## AlGaO3 in R-3, #148, -1.5% biaxial strain in the (0001) plane
PET-OMat-S (machine-learned potential) results
average volume per atom: 9.2 Å³ per atom

## ordered Zr0.75Hf0.25O2 in Amm2, #38
SevenNet-l3i5 (machine-learned potential) results
average volume per atom: 11.6 Å³ per atom

## AuIn2Sn2 in Aea2, #41
GGA-PBEsol results
average volume per atom: 24.2 Å³ per atom

## TaW2Mo in C2/c
r2SCAN meta-GGA results
average volume per atom: 16.3 Å³ per atom

## ordered Mg0.375Cd0.125Zn0.5O in Pm, #6, +3% biaxial strain in the (001) plane
GGA-PBE results
average volume per atom: 13.1 Å³ per atom

## GaBN2 in P-6m2, #187
vdW-DF-cx results
average volume per atom: 12.0 Å³ per atom

## beta-FeB in Pnma, #62, +2% biaxial strain in the (001) plane
GGA-PBE results
average volume per atom: 8.2 Å³ per atom
experiment: unstrained FeB (Pnma): volume 8.23 Å³/atom (300 K, diffraction)

## Zn2PF in P-6m2
r2SCAN+D3(BJ) results
average volume per atom: 16.4 Å³ per atom

## TaP in P-62m, #189
LAK results
average volume per atom: 18.3 Å³ per atom

## Pt3Al in Pm-3m, -1.5% uniaxial strain along [110]
GGA-PBEsol results
average volume per atom: 14.4 Å³ per atom

## α-quartz SiO2 in P3221, #154, -1.2% biaxial strain in the (0001) plane
GGA-PBEsol results
average volume per atom: 11.8 Å³ per atom
experiment: unstrained SiO2 (P3121): volume 12.58 Å³/atom (diffraction)

## BaPdF4 in I4/mcm, -0.75% biaxial strain in the (110) plane
PET-OMat-S (machine-learned potential) results
average volume per atom: 18.0 Å³ per atom

## 15R-ZnS
Stillinger-Weber (force field) results
average volume per atom: 19.7 Å³ per atom
experiment: volume 19.85 Å³/atom (15-layer polytype, diffraction)

## Sr2ZrHfO6 in P4mm
MACE-MPA-0 (machine-learned potential) results
average volume per atom: 14.6 Å³ per atom

## LaLuAl2O6 in R32, #155
MACE-MPA-0 (machine-learned potential) results
average volume per atom: 10.6 Å³ per atom

## GaSb in P6/mmm, #191
r2SCAN meta-GGA results
average volume per atom: 24.1 Å³ per atom